Simulation summary

## Li2BaSrF6 [P4/mmm]
PBE0@PBE results
calculated E<sub>g</sub>^dir: 9.793 eV

## periclase (MgO)
PBE0 results
calculated E<sub>g</sub>^dir: 6.959 eV
experiment: band gap 7.8 eV (rock-salt, approximate)

## SnZrSSe<sub>3</sub> [P3m1, no. 156], +2% biaxial (0001) strain at constant perpendicular cell length
HSE06@PBE results
calculated E<sub>g</sub>^dir: 1.846 eV

## BAs [Fmm2]
HSE06 results
calculated E<sub>g</sub>^dir: 1.042 eV
experiment: BAs (zinc blende, F-43m): smallest direct gap 4.12 eV (300 K, spectroscopic ellipsometry)